| Compound | Space group | Case | Theory | Remark | Volume [Å³/atom] | experiment |
|---|---|---|---|---|---|---|
| antiperovskite Sr3SnO | Pm-3m | - | r²SCAN | - | 27 | - |
| CuBiOTe | P4/nmm | -1.5% strain applied along the [100] axis | HSEsol+SOC | - | 19 | - |
| PdS2Cl6 | P-1 | - | r²SCAN+D3(BJ) | - | 25 | - |
| Sr6Te3S2Se | C2 | - | HSE | - | 33 | - |
| wurtzite BAs | P6_3mc | at p = 8 GPa | GGA-PBEsol | - | 13 | BAs (F-43m) at ambient pressure: volume = 13.63 Å³/atom (diffraction) |
| TaWVC3 | R3 | - | PET-OMAD-S (machine-learned potential) | - | 10 | - |
| MgCuZn3O5 | Imm2 | - | r²SCAN | - | 12 | - |
| InGa2BN4 | Pm | - | MACE-MPA-0 (machine-learned potential) | - | 11 | - |
| BaYIn2 | P4/mmm | - | PET-OMAD-S (machine-learned potential) | - | 31 | - |
| VRuAuZn | F-43m | - | MACE-MPA-0 (machine-learned potential) | - | 15 | - |
| Rh5Sb3 | Cmmm | - | HISS | - | 16 | - |
| Sr3Ag2Sn2P4 | P-3m1 | - | AM05 | - | 24 | - |
| SiSn | Fmmm | - | GGA-PBEsol | - | 28 | - |
| ilmenite-type CdSnO3 | - | - | DFT-LDA | - | 12 | - |
| Sc2GaP | Cmcm | +0.5% biaxial strain in the (001) plane | MACE-MPA-0 (machine-learned potential) | - | 20 | - |
| half-Heusler HfIrAs | F-43m | - | HSE | - | 19 | - |
| AlGe | Cmc21 | - | r²SCAN | - | 22 | - |
| Ag2In5Al | I4/mmm | - | r²SCAN+SOC | - | 22 | - |
| Ni6SnSb | P-6m2 | - | HSE | - | 12 | - |
| yavapaiite-type BaHfP2O8 | - | - | GGA-PBEsol | - | 15 | - |
| CsKHgTe | F-43m | - | MS-B86bl | - | 45 | - |
| LiMn2GaO4 | I-42m | - | HSE | not the ground state | 12 | - |
| Rh2AuGe | P4/mmm | - | HSE | - | 15 | - |
| Sn2As2Te5 | Cm | - | DFT-LDA | - | 29 | - |